1. Hf2VGe2 in P4/mbm: r2SCAN meta-GGA 5d orbital population per Hf atom (occupied states) 3.2, Hf 5d-band center vs. EF (occupied states) -2.63 eV, 3d orbital population per V atom (occupied states) 3.9, V 3d-band center vs. EF (occupied states) -1.51 eV, 4s orbital population per Ge atom (occupied states) 1.2, Ge 4s-band center vs. EF (occupied states) -9.71 eV
2. Ca3NiAl3Sn2 in P-62m: r2SCAN meta-GGA average Bader volume of Ca 14.0 Å3, average Bader volume of Ni 24.6 Å3, average Bader volume of Al 18.8 Å3, average Bader volume of Sn 38.5 Å3
3. BaLaCo4P4 in P4/mmm: r2SCAN meta-GGA DOS at EF 0.46 per eV per atom
4. C10H12BrNO3 in P21: r2SCAN+rVV10 incompressibility 13 GPa
5. Na2BiPuSe4 in P2/m: r2SCAN+rVV10 minimum Pu–Se interatomic distance 2.93 Å, minimum Bi–Se interatomic distance 2.94 Å, minimum Na–Se interatomic distance 3.01 Å
6. La4As3S in Cmmm: r2SCAN+rVV10 Bader partial charge averaged over La sites 1.66 e, Bader partial charge averaged over As sites -1.72 e, Bader partial charge averaged over S sites -1.46 e
7. C5H7N5O6 in P-1: r2SCAN+rVV10 volume per atom 9 A^3/atom [measured: volume = 9.41 Å³/atom (294 K, diffraction)]
8. TlAuBr2Cl2 in C2/c: r2SCAN+rVV10 volume per atom 29 A^3/atom
9. Cd4OF6 in P42/nmc: GW (G₀W₀@r2SCAN) computed band gap 4.6 eV
10. C24H28N2 in P-1: r2SCAN+rVV10 C11 18.0 GPa, C12 12.4 GPa, C13 5.8 GPa, C22 17.9 GPa, C23 8.0 GPa, C33 20.4 GPa
11. Ca3Pd4Sn2P2 in P-3m1: r2SCAN meta-GGA incompressibility 80 GPa
12. Ti5RhPd4 in P4/mmm: r2SCAN meta-GGA rigidity modulus 60.8 GPa, Young's modulus 163 GPa, Poisson's ratio ν 0.34, theoretical density 8.32 g/cm³, bulk modulus of elasticity 170 GPa, universal anisotropic index 0.96
13. K2NaTlO3 in P21/c: r2SCAN meta-GGA effective mass of holes in a direction inclined at 13° to [101] 3.7 m_e, effective mass of holes in a direction inclined at 22° to [10−1] 16 m_e, effective hole mass parallel to b 16 m_e
14. molybdenum(VI) tetrachloride oxide (MoOCl4) in P-1: r2SCAN+rVV10 volume per atom 23 A^3/atom
15. RbScCr2O8 in P-3m1: HSE06 hybrid DFT computed band gap 3.7 eV
16. ZrMoO4 in C2/m: r2SCAN+U computed band gap 1.5 eV